Calculated properties

formula	symmetry	case	functional	remark	result	measured
Ti$_{2}$Al$_{5}$	R$\bar{3}$m	substitutional silicon on the aluminum site (Si$_{Al}$) (site 1 of 3), 20% Si substitution	PBEsol	-	density of states within about 0.4 eV of the Fermi level 0.675 states/eV per atom	-
LiPN2	I-42d	(110) surface, 9.7 Å film	PBE	-	electron affinity 3.17 eV	-
CoAl	-	slab cut parallel to the (110) plane, ≈8 Å thick, Al → Ge substitution at the outermost Al sites	PBEsol	-	mean distance to the nearest neighbour 2.432 Å; height between the outermost atoms 6.222 Å; distance from a replaced site to the nearest atom of the rest of the film 2.458 Å	-
Zn$_{2}$C	P4$_{2}$/mnm	(001)-oriented surface, 6.6 Å thick film	PBEsol	-	work function 5.06 eV	-
InGaAlAs3	P3m1	(11-20) surface, 8.2 Å film	PBE+D3(BJ)	doubtful: it includes the strain energy of another functional's geometry	surface energy 0.75 J/m²	-
SnSi$_{2}$C$_{3}$	P3m1	substitutional aluminum on the tin site (Al$_{Sn}$), 1 of 4 replaced	RPBE	-	calculated widest gap near the Fermi level 0.829 eV; calculated gap between filled and empty levels 0.000 eV	-
Si$_{2}$CGe	R3m	(11$\bar{2}$0)-oriented surface, 5.0 Å thick film	PBE	doubtful: it includes the strain energy of another functional's geometry	surface energy 0.56 J/m²	-
monoclinic Mo₂ReS₅Se	Cm	-	PBE+D3(BJ)	-	volume 17.5 Å³ per atom	-
AuSbTe$_{2}$	R3m	-	PBEsol	-	volume 26.4 Å³ per atom	-
MgCd$_{2}$ZnS$_{4}$	Pm	substitutional chlorine on the sulfur site (Cl$_{S}$) (next to 1 Cd, 2 Mg and 1 Zn), 25% chlorine, -1.2% biaxial epitaxial strain on (001), i.e. {10-10} referred to the hexagonal parent cell	PBEsol	-	calculated widest gap near the Fermi level 0.670 eV; calculated gap between filled and empty levels 0.000 eV	-
WMo$_{3}$S$_{6}$Se$_{2}$	Cm	neutral missing sulfur atom (v$_{S}$) (site 3 of 6), relative to the pure elements, supercell of 24 atoms	MACE-MPA-0 (machine-learned potential)	doubtful: it includes the strain energy of another functional's geometry	defect formation energy 2.33 eV	-
PbTiO$_{3}$	Cmm2	substitutional indium on the lead site (In$_{Pb}$), 25% In doping, +1% biaxial strain in the (110) plane	PBE	-	lattice constant a 5.400 Å; lattice constant b 5.481 Å; lattice constant c 4.802 Å; mean distance from the doped site to its 4 nearest neighbours 2.297 Å; change in volume per atom -0.269 %	-
SiGe	P-6m2	-	r2SCAN	-	volume 21.3 Å³ per atom	-
Y$_{2}$BiO$_{2}$	I4/mmm	(101)-oriented surface, 11.1 Å thick film	PBEsol	-	surface energy 0.98 J/m²	-
cubic ZrN	-	neutral missing nitrogen atom (v$_{N}$), Zr-rich environment, 32 atoms per supercell	PBEsol	-	defect formation energy -0.41 eV	-
PtGeSb$_{2}$Te$_{5}$	P3m1	-	rev-vdW-DF2	-	density of states within about 0.4 eV of the Fermi level 0.533 states/eV per atom	-
CdI2-type SnSe$_{2}$	-	free-standing 2D crystal, 2-layer-thick film	HSE06	-	calculated smallest direct gap 1.579 eV	bulk SnSe2 (P-3m1): smallest direct gap 1.62 eV (optical measurement)
orthorhombic LaScO3	Pnma	Ti substituting for Sc, 25% Ti	PBE+U	-	net spin moment of the cell 1 μB; largest spin moment on one atom 0.821 μB	-
MoSeTe	R3m	free-standing 2D crystal, 4-layer-thick film	PBE+D3(BJ)	doubtful	work function 5.39 eV	-
Zn₃SSeTe(112̄0) surface	P3m1	6.1 Å film	PBE0@PBE	-	calculated band gap 3.52 eV	-
LiMg$_{2}$Sn	Cm	(010)-oriented surface, 4.9 Å thick film	LDA	-	mean distance to the nearest neighbour 2.940 Å; distance between the film's outermost nuclei 3.503 Å; shortest distance between two atoms 2.889 Å	-
WP2	C2/m	-	r2SCAN	-	lattice constant a 8.483 Å; lattice constant b 3.189 Å; lattice constant c 7.475 Å	a = 8.49, b = 3.162, c = 7.456 Å (alpha, monoclinic OsGe2-type, single crystal, single-crystal X-ray diffraction, on the paper's own axes)
Na$_{2}$PdC$_{2}$	P$\bar{3}$m1	(11$\bar{2}$0)-oriented surface, 8.9 Å thick film	HSE06@PBE	-	ionization potential 4.63 eV	-
HfTaRu$_{2}$O$_{8}$	C2/m	-	PBEsol	doubtful	energy of formation -2.14 eV per atom	-